Simulation summary

[HSE06] Na2InRhO4 in P2/m, substitutional Ca on the Na site (Ca_Na) (site 1 of 2), sublattice concentration 1/8: computed widest DOS gap near the Fermi level E_F = 1.887 eV, computed energy separation between the highest filled and lowest empty states = 1.887 eV, total spin magnetic moment of the cell = 1 Bohr magnetons, highest spin magnetic moment among all atomic sites = 0.753 Bohr magnetons
[DD-RSH-CAM] Y4N2STe2 in C2/m, neutral vacant Te site (Va_Te), calculated in a cell of 27 atoms (remark: doubtful: the moment doesn't fit the electron count, so bands are partly filled on this k-mesh): computed widest DOS gap near the Fermi level E_F = 1.009 eV, computed energy separation between the highest filled and lowest empty states = 0.000 eV, total spin magnetic moment of the cell = 1 Bohr magnetons, highest spin magnetic moment among all atomic sites = 0.042 Bohr magnetons
[HSE06] CsNa2As in Pmmn, neutral vacant Na site (Va_Na), calculated in a cell of 32 atoms: computed widest DOS gap near the Fermi level E_F = 0.728 eV, computed energy separation between the highest filled and lowest empty states = 0.000 eV
[HISS] tritin tetroxide in P2_1/c, substitutional Mo on the Sn site (Mo_Sn) (3-fold site), sublattice concentration 1/12: computed widest DOS gap near the Fermi level E_F = 0.634 eV, computed energy separation between the highest filled and lowest empty states = 0.289 eV, total spin magnetic moment of the cell = 2 Bohr magnetons, highest spin magnetic moment among all atomic sites = 1.551 Bohr magnetons; vs experiment: Sn3O4 (P21/c): band gap 2.61 eV (nanostructure, diffuse reflectance)
[PBEsol] Pb3CdSSe3 in P1: computed widest DOS gap near the Fermi level E_F = 0.579 eV, computed energy separation between the highest filled and lowest empty states = 0.579 eV
[RS-DDH] HgZn2S2Se in P3m1: computed widest DOS gap near the Fermi level E_F = 1.625 eV, computed energy separation between the highest filled and lowest empty states = 1.625 eV
[r²SCAN0] Ti2SnPtS8 in P3m1, neutral Pt-on-Ti antisite (Pt_Ti) (site 1 of 2), calculated in a cell of 36 atoms: computed widest DOS gap near the Fermi level E_F = 1.882 eV, computed energy separation between the highest filled and lowest empty states = 1.882 eV
[HSE06] YSc3In2N6 in C2, substitutional C on the N site (C_N) (site 1 of 3), sublattice concentration 1/18: computed widest DOS gap near the Fermi level E_F = 1.975 eV, computed energy separation between the highest filled and lowest empty states = 0.000 eV
[optB88-vdW] orthorhombic magnesium germanium nitride, substitutional As on the N site (As_N) (site 2 of 2), sublattice concentration 1/16: computed widest DOS gap near the Fermi level E_F = 2.031 eV, computed energy separation between the highest filled and lowest empty states = 2.031 eV; vs experiment: MgGeN2 (Pna21): band gap 4.28 eV (film, optical transmittance)
[HSE06] Ca3Cu2Zn2P4 in P-3m1, neutral Zn-on-Ca antisite (Zn_Ca) (next to 6 Cu and 6 P), calculated in a cell of 33 atoms (remark: doubtful): computed widest DOS gap near the Fermi level E_F = 0.357 eV
[mBEEF] cubic rubidium hexafluorotitanate, substitutional S on the F site (S_F), sublattice concentration 1/24 (remark: doubtful): computed widest DOS gap near the Fermi level E_F = 1.486 eV
[HSE06] SrCa5S6 in C2/m, substitutional Sb on the S site (Sb_S) (site 1 of 2), sublattice concentration 1/18: computed widest DOS gap near the Fermi level E_F = 1.320 eV, computed energy separation between the highest filled and lowest empty states = 0.706 eV, total spin magnetic moment of the cell = 1 Bohr magnetons, highest spin magnetic moment among all atomic sites = 0.474 Bohr magnetons
[r²SCAN+D3(BJ)-ATM] Ge5Si in P31m, substitutional Ga on the Si site (Ga_Si), sublattice concentration 1/6: computed widest DOS gap near the Fermi level E_F = 0.204 eV, computed energy separation between the highest filled and lowest empty states = 0.000 eV
[PBEsol] Sc2GaAlN4 in Pm, substitutional Cd on the Ga site (Cd_Ga), sublattice concentration 1/4: computed widest DOS gap near the Fermi level E_F = 2.401 eV, computed energy separation between the highest filled and lowest empty states = 0.000 eV
[r²SCAN+SOC] GdTaO4 in P2/c: computed widest DOS gap near the Fermi level E_F = 4.388 eV, computed energy separation between the highest filled and lowest empty states = 4.388 eV
[r2SCAN] YSc4CuS8 in R3m: computed widest DOS gap near the Fermi level E_F = 1.253 eV, computed energy separation between the highest filled and lowest empty states = 1.253 eV
[HSE06] Mg6VZnO8 in P4/mmm, Cl substituting for O (next to 2 Mg, 2 V and 2 Zn), 6.25% Cl (remark: doubtful: the moment doesn't fit the electron count, so bands are partly filled on this k-mesh): computed widest DOS gap near the Fermi level E_F = 1.296 eV, computed energy separation between the highest filled and lowest empty states = 0.000 eV, total spin magnetic moment of the cell = 6.5 Bohr magnetons, highest spin magnetic moment among all atomic sites = 2.306 Bohr magnetons
[HSE06] Zn3Se2Te in P3m1: computed widest DOS gap near the Fermi level E_F = 1.388 eV, computed energy separation between the highest filled and lowest empty states = 1.388 eV
[HSE06] CaFeOSe in Pnma, neutral vacant Fe site (Va_Fe), calculated in a cell of 32 atoms (remark: doubtful): computed widest DOS gap near the Fermi level E_F = 1.922 eV; vs experiment: undoped CaFeOSe (orthorhombic layered, corner-shared FeSe2O2 tetrahedra, Pnma): band gap 1.83 eV (single crystal, 300 K, single-crystal optical absorption)
[LDA] Tl2HgSiSe4 in I-42m, neutral vacant Hg site (Va_Hg), calculated in a cell of 32 atoms: computed widest DOS gap near the Fermi level E_F = 0.912 eV, computed energy separation between the highest filled and lowest empty states = 0.000 eV
[HSE06] hexagonal tungsten disilicide in P6_222: computed widest DOS gap near the Fermi level E_F = 0.470 eV, computed energy separation between the highest filled and lowest empty states = 0.470 eV; vs experiment: WSi2 (hexagonal, P6222): band gap 0.4 eV (film, resistivity vs temperature)
[HSE06] GaAl3PSb3 in Amm2, substitutional Si on the P site (Si_P), sublattice concentration 1/4: computed widest DOS gap near the Fermi level E_F = 1.029 eV, computed energy separation between the highest filled and lowest empty states = 0.000 eV
[HSE06] Pb2HfTiO6 in P-1: computed widest DOS gap near the Fermi level E_F = 3.682 eV, computed energy separation between the highest filled and lowest empty states = 3.682 eV
[r²SCAN+D3(BJ)] β-silicon nitride in P6_3/m: computed widest DOS gap near the Fermi level E_F = 4.997 eV, computed energy separation between the highest filled and lowest empty states = 4.997 eV; vs experiment: Si3N4 (Fd-3m): band gap 4.85 eV (powder, soft X-ray emission and absorption)
[DSH] Cs4Tl2Rh2BrCl11 in P4mm, well-separated dopants (remark: doubtful: the step to a band edge, which was taken from another method's bands, may not hold here): computed widest DOS gap near the Fermi level E_F = 5.011 eV, computed energy separation between the highest filled and lowest empty states = 5.011 eV
[PBEsol+U] 2H-ScCuO2: computed widest DOS gap near the Fermi level E_F = 2.703 eV, computed energy separation between the highest filled and lowest empty states = 2.703 eV; vs experiment: ScCuO2 (3-layer polytype, R-3m): optical gap 3.88 eV (powder, UV-vis absorption spectra)
[LDA] K3NaP2O6F2 in P-3m1, neutral Na-on-K antisite (Na_K) (6-fold site), calculated in a cell of 42 atoms: computed widest DOS gap near the Fermi level E_F = 4.393 eV, computed energy separation between the highest filled and lowest empty states = 4.393 eV
[r2SCAN] NaAlP2S6 in Fdd2, neutral vacant S site (Va_S) (site 2 of 3), calculated in a cell of 40 atoms: computed widest DOS gap near the Fermi level E_F = 2.553 eV, computed energy separation between the highest filled and lowest empty states = 2.553 eV
[HSE06] Ga3AlP2Sb2 in C2: computed widest DOS gap near the Fermi level E_F = 1.625 eV, computed energy separation between the highest filled and lowest empty states = 1.625 eV
[DSH] cubic diamond (carbon): computed widest DOS gap near the Fermi level E_F = 5.635 eV, computed energy separation between the highest filled and lowest empty states = 5.635 eV; vs experiment: band gap 5.5 eV (diamond)
[r2SCAN] SbGaSe2Te, substitutional Br on the Se site (Br_Se) (2-fold site) in a sheet, sublattice concentration 1/8: computed widest DOS gap near the Fermi level E_F = 0.698 eV, computed energy separation between the highest filled and lowest empty states = 0.000 eV
[HSE06] SrPbHf2O6 in Imm2, neutral vacant O site (Va_O) (site 1 of 3), calculated in a cell of 30 atoms: computed widest DOS gap near the Fermi level E_F = 2.064 eV, computed energy separation between the highest filled and lowest empty states = 1.429 eV